Simulation summary

formula  symmetry  case  theory  remark  result  measured
Ba4SSe3  Pmmm, orthorhombic  -  GGA-PBEsol  -  formation energy per atom -2.09 eV atom⁻¹  -
Ga4PBi3  R3m, rhombohedral  -  GGA-PBEsol  -  lowest zone-center optical phonon frequency (negative if imaginary) 26.18 cm-1  -
In3GaAsPSb2  Cm, monoclinic  -0.5% (001) biaxial strain  PET-OMAD-S (machine-learned potential)  -  lowest zone-center optical phonon frequency (negative if imaginary) 34.70 cm-1  -
IrAgIn2  Pmmm, orthorhombic  lattice fixed to that of IrRhIn2  r²SCAN  -  mean nearest-neighbour distance 2.773 Å; mean Ag-site bond distance (CN = 14) 2.994 Å  -
Zr6WPt  I4/mmm, tetragonal  at 1.5 gigapascals  EAM (force field)  doubtful: it relaxed to a cell whose proportions differ from the given one's by over 8%; without LO-TO splitting  highest Γ-point phonon frequency 208 cm-1  -
Sr4Te2Br3Cl  Cm, monoclinic  -  r2SCAN+rVV10  doubtful  directionally averaged hole effective mass (harmonic mean) 0.781 m₀  -
double perovskite Sr2AlTaO6  -  -  B3LYP  -  computed band gap 5.49 eV  -
Hg4SSe3  P3m1  -  Stillinger-Weber (force field)  without LO-TO splitting  highest Γ-point phonon frequency 336 cm-1  -
Hf3VC2Si2  P3m1, trigonal  -  PBEsol+DMFT  -  computed band gap 0.00 eV  -
sinoite (Si2N2O)  -  -  PET-OMAD-S (machine-learned potential)  -  G_Hill 95.52 GPa; Hill-averaged Young's modulus 228.8 GPa; polycrystalline Poisson's ratio ν (Hill average) 0.198; longitudinal wave speed c_L in a polycrystal 9.562 km/s; polycrystalline transverse sound velocity 5.868 km/s; θ_D from the mean sound velocity 842.4 K  shear modulus = 100 GPa (ceramic, 99.6% dense), Young's modulus = 216.5 GPa (polycrystal, 100% dense, ultrasonic pulse-echo overlap and resonance), Poisson's ratio = 0.2 (ceramic, extrapolated to zero porosity, MgO additive, ultrasonic phase comparison)
ScTi2Co3  P4/mmm, tetragonal  -  r²SCAN  -  V/N 13.6 Å³ per atom  -
RbLi2SbBr6  R-3  +1.6% biaxial strain in the (0001) plane  PET-MAD-S 1.6 (machine-learned potential)  -  strain energy per atom 1.670 meV per atom; mean biaxial stress (tension positive) 0.480 GPa  -